Computed values

WMoS2Se2 in P3m1, -4.5% (0001) biaxial strain, out-of-plane dimension fixed / optB86b-vdW / calculated energy band gap: 0.74 eV; vs experiment: WMoS2Se2 (alloy, P63/mmc): optical gap 1.74 eV (nanostructure, UV-Vis absorbance)
GdN in Fm-3m / WC / calculated energy band gap: 0.00 eV; vs experiment: GdN (Fm-3m): band gap 0.95 eV (film, 95 nm, optical absorption)
TaW6Mo in R-3m / LAK / calculated energy band gap: 0.00 eV
HfSnSi2O8 in Cmmm / PBEsol / calculated energy band gap: 2.78 eV
MgZrBi2 in R-3m, +1% [0001] uniaxial strain, lateral dimensions fixed / LDA / calculated energy band gap: 0.00 eV
beta-BiI in C2/m, +2% [100] uniaxial strain / HSE06@PBE / calculated energy band gap: 1.00 eV; vs experiment: BiI (C2/m): band gap 0.14 eV (ARPES on cleaved)
LaLuO3 in P3m1 / PBE / calculated energy band gap: 4.22 eV; vs experiment: LaLuO3 (Pnma): optical gap 5.6 eV (at an unstated temperature, on a single crystal)
Ga2S2Te in I41md, +2.4% biaxial strain in the (001) plane / HSE06@PBE / calculated energy band gap: 2.94 eV
Bi2O2Se in I4/mmm, (110) plane strained biaxially by +3.6% / GW (G₀W₀@PBE) / calculated energy band gap: 0.95 eV
CoFeB in Ima2, -1.6% biaxial strain in the (001) plane / PBEsol / calculated energy band gap: 0.00 eV
Ta2NbN3 in P63/mmc / r2SCAN / calculated energy band gap: 0.00 eV
BaSrTi2O6 in Amm2 / r2SCAN / calculated energy band gap: 2.35 eV; vs experiment: Ba0.5Sr0.5TiO3 (alloy, Pm-3m): optical gap 3.96 eV (film)